Simulation summary

Crystal & Symmetry & Method & Volume per atom [Å^3/atom] & experiment \\
\hline
orthorhombic BaAg2 & Cmmm & DFT-PBEsol & 28.2 & BaAg2 (Imma): volume = 27.99 Å³/atom (293 K, diffraction) \\